Calculated properties

InTe (space group C2/m), under 1.5 GPa pressure by PBE+D3(BJ) → volume 28.6 Å³ per atom [measured: InTe (Fm-3m) at ambient pressure: volume = 29.22 Å³/atom (diffraction)]
Mg2TiGeO6 (space group R3), under 15 GPa pressure by DFT-PBEsol → volume 9.3 Å³ per atom
cubic perovskite PbTiO3 by DFT-PBE → volume 12.5 Å³ per atom [measured: PbTiO3 (P4mm): volume = 12.68 Å³/atom (298 K, diffraction)]
Sc2AlN3 (space group I4/mmm), -2.4% (110) biaxial strain by DFT (LDA) → volume 9.8 Å³ per atom
IrCoAl2 (space group P4/mmm) by DFT-PBE → volume 12.7 Å³ per atom
CeB2C2 (space group P4/mbm) by DFT-PBE → volume 10.9 Å³ per atom [measured: volume = 11.19 Å³/atom (diffraction)]
TaSbO5 (space group Amm2) by PET-OMAD-S (machine-learned potential) → volume 13.8 Å³ per atom
ordered Sn0.25Ge0.75Se2 (space group P-4) by PET-MAD-S 1.6 (machine-learned potential) → volume 28.9 Å³ per atom
BaAg2S2 (space group P-3m1), -1.5% biaxial strain in the (10-10) plane by MACE-MPA-0 (machine-learned potential) → volume 24.4 Å³ per atom [measured: unstrained BaAg2S2 (P-3m1): volume = 23.97 Å³/atom (diffraction)]
gamma-Fe by PET-OMat-S (machine-learned potential) (remark: not the ground state) → volume 10.3 Å³ per atom [measured: volume = 11.58 Å³/atom (diffraction)]
PbZnSeTe (space group Fmmm), under 4 GPa pressure by revPBE → volume 25.9 Å³ per atom
beta-Co by DFT-r2SCAN → volume 10.8 Å³ per atom [measured: volume = 11.17 Å³/atom (diffraction)]
SiO2 (space group I4/mmm), -3% [100] uniaxial strain by PET-OMAD-S (machine-learned potential) → volume 17.4 Å³ per atom [measured: unstrained SiO2 (P3121): volume = 12.62 Å³/atom (diffraction)]
full-Heusler MnCo2Si by SevenNet-l3i5 (machine-learned potential) → volume 11.2 Å³ per atom [measured: volume = 11.09 Å³/atom (diffraction)]
Ag2CuSn (space group P3m1), at 5 GPa by DFT-PBEsol → volume 16.7 Å³ per atom
2H-CuAlO2 (space group P63/mmc) by PBEsol+D3(BJ) → volume 9.7 Å³ per atom [measured: volume = 9.99 Å³/atom (diffraction)]